Computed values

ZrGeO4 in Cmmm, -3% equibiaxial strain in (001) | WC | mean atomic volume: 10.7 Å3/atom [observed: unstrained ZrGeO4 (I41/a): volume = 10.41 Å³/atom (diffraction)]
Al3B2NAs4 in R3m | HISS (remark: doubtful) | theoretical band gap: 0.44 eV
CsRbLi2Hg2Se4 in Cmm2, keeping the CsRbLi2Hg2Te4 lattice | evGW0@PBEsol | theoretical band gap: 3.33 eV
CuMn2InS4 in I-42m | B3LYP | total magnetic moment per atom: 0.00 μB per atom